Computed values

Q: What does DFT-PBE give for orthorhombic Pb<sub>4</sub>S<sub>3</sub>Se (Cmmm, #65) (biaxial ε<sub>∥</sub> = -1.5%, (001) plane)?
A: The longest distance from Se to its first shell of neighbours is 3.062 Å and the strain normal to the (001) plane is 1.143 %.

Task: estimate the DFT-PBE result for orthorhombic InAlAsSb (Pmm2, #25) (biaxial ε<sub>∥</sub> = +2.4%, (001) plane) (remark: without LO-TO splitting).
Answer: highest zone-center phonon frequency 304 cm-1

Q: What does DFT-PBEsol give for tetragonal Ba<sub>4</sub>ZrTiSn<sub>2</sub>O<sub>12</sub> (I4/mmm, #139) (biaxial ε<sub>∥</sub> = -1%, (100) plane)?
A: The mean electron effective mass is 0.31 m_e.

Task: estimate the DFT-PBEsol result for zinc-blende CdS (biaxial ε<sub>∥</sub> = -1%, (001) plane).
Answer: density 4.902 g/cm³, mean distance to the nearest neighbour 2.515 Å, shortest distance from S to its first shell of neighbours 2.515 Å, longest distance from S to its first shell of neighbours 2.515 Å and strain normal to the (001) plane 1.462 %
In experiments on unstrained CdS (cubic, F-43m), the density is 4.82 g/cm³.

Q: What does HSE06@PBE give for 2H delafossite AgAlO<sub>2</sub>?
A: The calculated smallest direct gap is 4.302 eV.

Task: estimate the PET-OMAD-S (machine-learned potential) result for rhombohedral Y<sub>2</sub>Sc<sub>5</sub>N<sub>7</sub> (R-3m, #166) (biaxial ε<sub>∥</sub> = -2.25%, (0001) plane).
Answer: energy relative to the unstrained cell 17.64 meV/atom and mean in-plane stress, positive in tension -10.82 GPa

Task: estimate the r²SCAN+SOC result for fluorite-type PtGa<sub>2</sub> (Fm-3m, #225) (fixed PtAl<sub>2</sub> cell).
Answer: density of states within about 0.2 eV of the Fermi level 0.348 states/eV per atom and mean Fermi velocity 10.99 10⁵ m/s

Q: What does PET-OMat-S (machine-learned potential) give for a sheet of PbO (+0.75% biaxial strain in its plane)?
A: The energy relative to the unstrained cell is 0.803 meV/atom and the mean in-plane stress, positive in tension is 0.407 N/m.

Task: estimate the SevenNet-0 (machine-learned potential) result for orthorhombic IrCoSi<sub>2</sub> (Pmn2<sub>1</sub>, #31).
Answer: bulk modulus 172 GPa

Q: What does optB88-vdW give for NiCo2S4 (Fd-3m) (+1.6% uniaxial strain along [110])?
A: The density of states within about 0.4 eV of the Fermi level is 0.532 states/eV per atom.

Q: What does DFT-PBEsol give for MnFe2PdNi2 (Cm) (+1.2% biaxial strain in the (001) plane)?
A: The volume is 12.0 Å³/atom.

Q: What does WC give for tetragonal PrLuAgZn (P4mm, #99) (fixed PrScAgZn cell) (remark: doubtful)?
A: The density of states within about 0.2 eV of the Fermi level is 2.780 states/eV per atom, the spin polarisation near the Fermi level is 76.07 % and the largest spin moment on one atom is 2.226 μB.

Task: estimate the DFT-PBEsol result for Mg5CdO6 (Cmmm) (at 5 GPa).
Answer: hole mass (harmonic mean over directions) 0.623 m_e

Q: What does WC give for rhombohedral Al<sub>4</sub>P<sub>3</sub>As (R3m, #160)?
A: The hole mass (harmonic mean over directions) is 0.382 m_e.

Task: estimate the EAM (force field) result for tetragonal Ti<sub>2</sub>CuAl (P4/mmm, #123) (biaxial ε<sub>∥</sub> = -0.5%, (001) plane).
Answer: energy relative to the unstrained cell 0.106 meV/atom and mean in-plane stress, positive in tension -0.219 GPa

Task: estimate the DFT-PBE result for β-NiZn (Pm-3m, #221).
Answer: lattice constant a 2.891 Å, density 8.528 g/cm³ and mean distance to the nearest neighbour 2.504 Å
When it is measured, a = 2.91 Å (CsCl type).

Task: estimate the DFT-PBE result for rhombohedral In<sub>2</sub>GaAlO<sub>6</sub> (R3, #146) (biaxial ε<sub>∥</sub> = +0.8%, (0001) plane).
Answer: volume 11.1 Å³/atom

Q: What does HSE06@PBE give for cubic perovskite AgMgF<sub>3</sub> (fixed NaMgF<sub>3</sub> cell)?
A: The calculated smallest direct gap is 4.770 eV.

Task: estimate the GFN1-xTB (tight binding) result for hexagonal SiGe (P6<sub>3</sub>mc, #186).
Answer: volume 23.1 Å³/atom

Q: What does DFT (r2SCAN) give for hexagonal Co<sub>6</sub>Ge<sub>2</sub>Si (P-6, #174) (fixed Pt<sub>6</sub>Ge<sub>2</sub>Si cell)?
A: The net magnetic moment is 0.95 μB/atom.

Q: What does MACE-MPA-0 (machine-learned potential) give for rhombohedral Cu<sub>4</sub>SnP<sub>10</sub> (R3m, #160)?
A: The volume is 18.2 Å³/atom.

Task: estimate the CHGNet 0.3.0+D3(BJ) (machine-learned potential) result for 1T-HfSe<sub>2</sub> (P-3m1, #164) (biaxial ε<sub>∥</sub> = -1.5%, (0001) plane).
Answer: lowest optical phonon at the zone centre (negative if imaginary) 87.20 cm⁻¹

Q: What does DFT-PBE give for tetragonal Pb<sub>5</sub>STe<sub>4</sub> (I4/mmm, #139) (-1.5% axial strain in the [100] direction)?
A: The lattice constant c is 32.25 Å, the density is 7.803 g/cm³, the mean distance to the nearest neighbour is 3.148 Å, the shortest distance from S to its first shell of neighbours is 2.978 Å, the longest distance from S to its first shell of neighbours is 3.228 Å and the mean transverse strain is 0.461 %.

Q: What does DFT (LDA) give for a sheet of ZrMo2O8 (+1% biaxial strain in its plane)?
A: The calculated smallest direct gap is 3.194 eV.

Task: estimate the DFT-PBE result for an ultrathin sheet of ReWSe<sub>4</sub>.
Answer: mean distance to the nearest neighbour 2.533 Å, height between the outermost atoms 3.731 Å, lattice constant a 3.266 Å, lattice constant b 5.932 Å and mean distance from the Re site to its 8 nearest neighbours 2.621 Å

Q: What does DFT (LDA) give for trigonal Hf<sub>5</sub>S<sub>6</sub>Se<sub>4</sub> (P3m1, #156) (remark: doubtful: the gap is so narrow that the bands may be crossed or inverted)?
A: The calculated band gap is 0.04 eV.
Experiment gives HfS1.2Se0.8 (alloy, CdI2-type layered hexagonal, P-3m1) a band gap of 1.66 eV (300 K, optical absorption).

Q: What does BLYP give for rock-salt InN (fixed ZrN cell)?
A: The bulk modulus is 196 GPa.
In the lab, unstrained InN (rocksalt, Fm-3m) shows a bulk modulus of 170 GPa.

Q: What does DFT-PBEsol give for rhombohedral Ru<sub>4</sub>Ge<sub>3</sub>Sn (R3, #146)?
A: The formation energy is -0.23 eV/atom.

Q: What does DFT-PBEsol give for orthorhombic Al<sub>7</sub>N<sub>2</sub>P<sub>3</sub>As<sub>2</sub> (Imm2, #44)?
A: The lattice constant a is 3.714 Å, the lattice constant b is 3.717 Å, the lattice constant c is 35.50 Å, the density is 3.115 g/cm³, the mean distance to the nearest neighbour is 2.210 Å and the shortest distance from N to its first shell of neighbours is 2.018 Å.

Q: What does MACE-MPA-0 (machine-learned potential) give for CePbGa2O6 (R32) (-2.25% uniaxial strain along [0001])?
A: The energy relative to the unstrained cell is 4.185 meV/atom and the uniaxial stress, positive in tension is -4.918 GPa.

Q: What does PBE+U give for monoclinic Sr<sub>2</sub>HfCrO<sub>6</sub> (C2/m, #12)?
A: The lattice constant a is 9.747 Å, the lattice constant b is 5.653 Å, the lattice constant c is 5.688 Å and the β of the conventional cell is 125.6 °.

Q: What does DFT-PBE give for WAlN2 (P3m1)?
A: The bulk modulus is 241 GPa.